{"compound": "Cs₃NiF₅", "space_group": "#127", "method": "r2SCAN", "theoretical E_CBM − E_VBM over the mesh k-points only (may exceed the true Eg, taken as 0 if below 0.1 eV) [eV]": 1.09}
{"compound": "AlZr₂NbO₈", "space_group": "#82", "system": "under uniaxial strain of -1% in the [001] direction", "method": "PBEsol", "average volume per atom [Å3/atom]": 10}
{"compound": "In3GaP4", "space_group": "P3m1", "method": "r2SCAN", "theoretical minimum vertical band gap [eV]": 0.757, "measured": "In0.75Ga0.25P (P63mc): band gap 1.6 eV (nanostructure, 10 K, photoluminescence assigned to band-to-band emission)"}
{"compound": "ordered SnS₀.₅Se₀.₂₅Te₀.₂₅", "space_group": "#65", "method": "PBE", "ΔHf [eV per atom]": -0.3}
{"compound": "TaC", "space_group": "F-43m", "method": "MACE-MPA-0 (machine-learned potential)", "average volume per atom [Å3/atom]": 14, "measured": "TaC (Fm-3m): volume 11.04 Å³/atom (diffraction)"}
{"compound": "ordered Ga₀.₂₅Al₀.₇₅As", "space_group": "#6", "system": "shear strain of +0.75% between the [001] and [100] directions", "method": "GFN1-xTB (tight binding)", "total energy per atom referenced to zero strain [meV/atom]": 0.088, "shear stress component [GPa]": 0.172}
{"compound": "ReMoO₆", "system": "2D form", "method": "LDA", "DOS within ~0.2 eV of EF [states/eV per atom]": 0.197}
{"compound": "ZnPb", "space_group": "#51", "method": "BLYP", "remark": "without LO-TO splitting", "maximum zone-center phonon frequency (no LO-TO splitting) [1/cm]": 184}
{"compound": "CsScNb₂O₇", "space_group": "#123", "method": "MACE-MPA-0 (machine-learned potential)", "remark": "without LO-TO splitting", "maximum zone-center phonon frequency (no LO-TO splitting) [1/cm]": 868}
{"compound": "ordered InP₀.₅As₀.₅", "space_group": "#115", "system": "biaxially strained by +0.75% in the (001) plane", "method": "PET-OMat-S (machine-learned potential)", "average volume per atom [Å3/atom]": 28}
{"compound": "SrMn₂As₂", "space_group": "#164", "system": "biaxially strained by +2% in the (0001) plane", "method": "r2SCAN", "remark": "not the ground state", "DOS within ~0.2 eV of EF [states/eV per atom]": 0.941, "spin polarization near EF [%]": -40.62, "largest on-site spin moment [μB]": 3.876, "measured": "unstrained SrMn2As2 (trigonal CaAl2Si2-type, P-3m1): ordered moment 3.6 μB (for Mn, neutron diffraction)"}
{"compound": "ZrTi2GeO8", "space_group": "P2", "system": "+3% uniaxial strain along [010]", "method": "PBE", "largest Zr–ligand distance in the first coordination shell [Å]": 2.125, "avg. transverse strain εT [%]": -1.136}
{"compound": "KLaHf₂O₆", "space_group": "#38", "system": "at 2 GPa", "method": "PBEsol", "largest O–ligand distance in the first coordination shell [Å]": 2.076, "dilatation ΔV/V [%]": -1.217}
{"compound": "BaZnSe2", "space_group": "P3m1", "system": "at 1.5 GPa", "method": "PET-MAD-S 1.6 (machine-learned potential)", "average volume per atom [Å3/atom]": 32}
{"compound": "Ce₂GaSb₄As", "space_group": "#107", "method": "PBEsol", "DOS within ~0.2 eV of EF [states/eV per atom]": 0.936}
{"compound": "ZrTi9Ge6", "space_group": "Amm2", "system": "at 3 GPa", "method": "PBEsol", "DOS within ~0.4 eV of EF [states/eV per atom]": 0.699}
{"compound": "Ge₃C", "space_group": "#160", "method": "PBE", "density of states at the Fermi energy [states/eV per atom]": 0.136}
{"compound": "bcc indium metal", "method": "r2SCAN", "DOS within ~0.4 eV of EF [states/eV per atom]": 0.454}
{"compound": "Cs2PbO3", "space_group": "Cmcm", "method": "MACE-MPA-0 (machine-learned potential)", "average volume per atom [Å3/atom]": 23}
{"compound": "ordered In₀.₅Ga₀.₅Sb", "space_group": "#156", "method": "PET-MAD-S 1.6+D3(BJ) (machine-learned potential)", "wavenumber of the lowest-lying optical phonon at the Brillouin zone centre (negative if imaginary) [1/cm]": 39.81}
{"compound": "In₂GaTe₃", "space_group": "#71", "method": "LAK", "remark": "doubtful: it includes the strain energy of another functional's geometry", "ΔHf [eV per atom]": -0.3}
{"compound": "InSc3O6", "space_group": "R3", "method": "r2SCAN", "remark": "doubtful: it includes the strain energy of another functional's geometry", "ΔHf [eV per atom]": -3.3}
{"compound": "Heusler TaRu₂Al", "space_group": "#225", "method": "PET-OMat-S (machine-learned potential)", "wavenumber of the lowest-lying optical phonon at the Brillouin zone centre (negative if imaginary) [1/cm]": 168.5}
{"compound": "ordered Hf₀.₅Ti₀.₅GeO₄", "space_group": "#12", "system": "biaxially strained by +2% in the (010) plane", "method": "PBEsol", "reciprocal of the direction-averaged inverse hole effective mass [m0]": 1.966, "total energy per atom referenced to zero strain [meV/atom]": 9.250, "direction-averaged in-plane stress σip (positive for tension) [GPa]": 7.116}